Calculated properties

Q: What does PBE give for the Sc<sub>2</sub>AlN<sub>3</sub> (001) surface (I4/mmm, #139) (19.6 Å film)?
A: The electron affinity (EA) is 2.95 eV.

Task: estimate the HSE06@PBE result for a 2D form of SnHfO<sub>3</sub> (R-3, #148) (1 layer).
Answer: computed band gap 4.67 eV

Task: estimate the WC result for a neutral W-on-Al antisite (site 4 of 5) in WMoAl10 (P312) (36-atom cell, from the pure elements) (remark: doubtful: it includes the strain energy of another functional's geometry).
Answer: formation energy 0.97 eV

Task: estimate the PBEsol result for KAgNa<sub>2</sub>Ti<sub>2</sub>O<sub>6</sub> (C2, #5).
Answer: formation energy from the elements -2.22 eV per atom

Task: estimate the HSE06@PBE result for K<sub>2</sub>PdC<sub>2</sub> (P-3m1, #164).
Answer: computed band gap 2.37 eV
As measured, it has an optical gap of 2.55 eV (at the absorption edge's inflection point, at an unstated temperature, by diffuse reflectance, on a powder).

Task: estimate the PBEsol result for the (11-20) surface of HfNb2 (P-3m1) (9.4 Å film).
Answer: γ<sub>surf</sub> 2.04 J/m²

Task: estimate the PBEsol result for the (11-20) surface of A-type Y2O3 (P-3m1) (3.6 Å film).
Answer: ionization energy 4.60 eV

Q: What does LDA give for the GaAs (110) surface (18.3 Å film)?
A: The electron affinity (EA) is 4.45 eV.
Experiment gives the (110) surface of GaAs (F-43m) an electron affinity of 4.07 eV (single crystal, (110) face, photoelectric threshold minus gap).